crystal  space group  functional  calculated energy gap [eV]  experiment
K2LuHfO3N  No. 31  HSE  4.3  -
Hf15N16  No. 164  r2SCAN+rVV10  0.0  -
Cu2CdGeTeSe3  Cm  r2SCAN+rVV10  0.1  -
LaI2Cl  Cmcm  r2SCAN+rVV10  2.8  -
ordered Sn0.25Ge0.5Si0.25  No. 122  an optimally tuned hybrid with spin-orbit coupling  0.8  -
Al2SiO5  No. 15  HSE  8.0  Al2SiO5 (Pnma): band gap = 9.1 eV (single crystal, XPS valence edge plus core-level electron energy loss onset)
SnSb6  No. 166  r2SCAN+rVV10  0.0  -
Sr7ZnIr16O48  No. 157  r²SCAN  0.0  -